TiSiC2 (R3m), +2% biaxial strain in the (0001) plane, other dimensions held by DFT-PBEsol (remark: doubtful) => average electron effective mass 0.99 m0
monoclinic LaScTa₂O₈ (Cm), +2% biaxial strain parallel to (001) by DFT-PBEsol => unit-cell edge length a 15.25 angstrom, cell length b 3.974 angstrom, c 5.442 angstrom, theoretical density 6.808 g/cm3, avg. NN distance rNN 1.991 angstrom, min. La–1NN distance 2.395 angstrom
orthorhombic Zr₃Mn₂Ga₆ (Pmmn) by DFT-PBE => magnetic moment per atom 0.35 μB per atom
ZrPtS4 (P2/m) by HSE06@PBE => computed band-gap energy 1.24 eV
orthorhombic TiMoSi₄ (Amm2) by DFT-PBEsol => average DOS within approximately ±0.2 eV of the Fermi level 0.616 states/eV per atom
tetragonal KCdSb (P4/nmm), -2% biaxial strain parallel to (001) by PET-MAD-S 1.6 (machine-learned potential) => V/N 31.2 A^3/atom
orthorhombic Zn₃SeTe₂ (Imm2) by DFT-PBE => bulk modulus B 47 GPa
TaNb4C5 (P-6m2) by PET-OMAD-S (machine-learned potential) => frequency of the lowest Γ-point optical mode (negative values denote imaginary frequencies) 65.19 1/cm
cubic Ba₂TiSnO₆ (Fm3̄m), P = 8 GPa by GW (G0W0@PBE) => computed minimum direct band gap 5.110 eV
willemite-II trisilicon tetranitride by DFT-PBE => unit-cell edge length a 6.508 angstrom, theoretical density 3.380 g/cm3, avg. NN distance rNN 1.761 angstrom, shortest Si–X distance (X any atom) 1.761 angstrom [lab value: Si3N4 (β, P63/m): density = 3200 kg/m³]
tetragonal Fe₅Co₂MnNi₂ (P4/mmm) by DFT-r2SCAN => average DOS within approximately ±0.2 eV of the Fermi level 0.791 states/eV per atom, spin polarisation in the vicinity of the Fermi level -65.60 %, highest spin magnetic moment among all atomic sites 3.208 Bohr magnetons
orthorhombic Ag₆ZnSn (Pmm2) by DFT-PBEsol => average DOS within approximately ±0.2 eV of the Fermi level 0.326 states/eV per atom
WSSe, atomically thin sheet, uniaxial strain of +3% in the sheet plane, transverse to the shortest primitive vector by RPBE => electron affinity 3.67 eV
Hf2S2SeTe (P3m1), +2.4% biaxial strain in the (0001) plane, other dimensions held by PBE+D3(BJ) => avg. NN distance rNN 2.653 angstrom, min. S–1NN distance 2.541 angstrom, maximum distance from S to its first-shell neighbors 2.590 angstrom
tetragonal CaSrSn₂O₆ (P4/mmm), P = 4 GPa by DFT-PBEsol (remark: doubtful) => hole conductivity effective mass (directional harmonic mean) 0.970 m0
BaCo2Bi2O (P4/mmm) by DFT-PBE => theoretical density 8.396 g/cm3, avg. NN distance rNN 2.527 angstrom, unit-cell edge length a 3.833 angstrom, c 9.279 angstrom, average Co-site bond length (2 nearest neighbors) 1.916 angstrom
monoclinic Ge₃Cl₈ (P2₁/c), -0.8% [010] uniaxial strain by rev-vdW-DF2 => unit-cell edge length a 6.909 angstrom, cell length b 6.230 angstrom, c 13.26 angstrom, theoretical density 3.129 g/cm3, avg. NN distance rNN 2.368 angstrom, min. Ge–1NN distance 2.271 angstrom
Ge5SnN8 (Pm), -0.5% biaxial strain in the (100) plane by DFT-PBE (remark: doubtful) => hole conductivity effective mass (directional harmonic mean) 4.325 m0
orthorhombic InGaPSb (Pmm2), +1.2% biaxial strain parallel to (100) by vdW-DF-cx => strain-induced change in total energy 2.804 meV atom⁻¹, mean in-plane normal stress in the tension-positive convention 1.352 GPa
hexagonal SiC (carborundum) (P6₃/mmc) by optB86b-vdW => V/N 8.5 A^3/atom [lab value: SiC (R3m): volume = 10.35 Å³/atom (diffraction)]
trigonal SbBN₂ (P3̄m1), +3% [0001] uniaxial strain by DFT (LDA) => computed band-gap energy 1.45 eV
tetragonal TaRuCoAl (P4mm), -0.75% biaxial strain parallel to (001) by PET-OMAD-S (machine-learned potential) => frequency of the lowest Γ-point optical mode (negative values denote imaginary frequencies) 150.2 1/cm
tetragonal MnCoSn₄ (I422) by DFT-PBE (remark: doubtful) => average DOS within approximately ±0.4 eV of the Fermi level 0.540 states/eV per atom, highest spin magnetic moment among all atomic sites 2.619 Bohr magnetons
TaW6 (C2/m), -2.4% biaxial strain in the (001) plane by GFN1-xTB (tight binding) => V/N 16.2 A^3/atom
cubic caesium manganese fluoride by DFT-r2SCAN (remark: not the ground state) => bulk modulus B 72 GPa
monoclinic WReS₄ (Pm) by optB88-vdW => E_f -0.81 eV atom⁻¹
orthorhombic Ag₅CuIn₂ (Pmm2), +2% [010] uniaxial strain by PET-OMAD-S (machine-learned potential) => strain-induced change in total energy 0.868 meV atom⁻¹, axial stress under uniaxial loading (tensile positive) 0.845 GPa
monoclinic HfMn₃Fe₃Ge₆ (P2), +1% [100] uniaxial strain by DFT-PBEsol => average DOS within approximately ±0.4 eV of the Fermi level 0.699 states/eV per atom, spin polarisation in the vicinity of the Fermi level -26.16 %, highest spin magnetic moment among all atomic sites 1.872 Bohr magnetons, strain-induced change in total energy 1.115 meV atom⁻¹, axial stress under uniaxial loading (tensile positive) 2.672 GPa
tetragonal BaAg₂O₂ (I4₁/amd), +1% biaxial strain parallel to (110) by PW91 (remark: doubtful: the differences between the cells may be largely numerical noise or rounding) => average electron effective mass 0.75 m0
PtPd2NiGe4 (Pm), -0.5% uniaxial strain along [100] by DFT-PBE => maximum distance from Pt to its first-shell neighbors 3.007 angstrom, avg. transverse strain εT 0.196 %
rhombohedral ordered Hg₀.₄Zn₀.₆O (R3m) by DFT-PBE => theoretical density 7.781 g/cm3, avg. NN distance rNN 2.051 angstrom, unit-cell edge length a 3.370 angstrom, c 44.10 angstrom, average Hg-site bond length (4 nearest neighbors) 2.272 angstrom
CeAuSn (P63mc) by PBE+D3 => average DOS within approximately ±0.2 eV of the Fermi level 2.390 states/eV per atom, spin polarisation in the vicinity of the Fermi level 92.76 %, highest spin magnetic moment among all atomic sites 0.776 Bohr magnetons